With PBE+D3(BJ), we obtain for BGaP2 [P-4m2] a computed minimum vertical band gap of 0.740 eV. With WC, we obtain for rock salt strontium telluride [Fm-3m] (-1.2% (110) biaxial strain) a computed minimum vertical band gap of 2.247 eV. As measured, unstrained SrTe (Fm-3m) has a smallest direct gap of 3.6 eV (optical spectroscopy).